Benchmark for SrC6 (P63/mmc)

Band gap
- calculated, DFT-r2SCAN: 0.00 eV
- calculated, r2SCAN+rVV10: 0.00 eV
- measured: 0 eV (a metal, no gap)

Debye temperature
- calculated, DFT-r2SCAN: 793 K
- measured: 414 K (calorimetric, T^3 term of normal-state low-temperature heat capacity)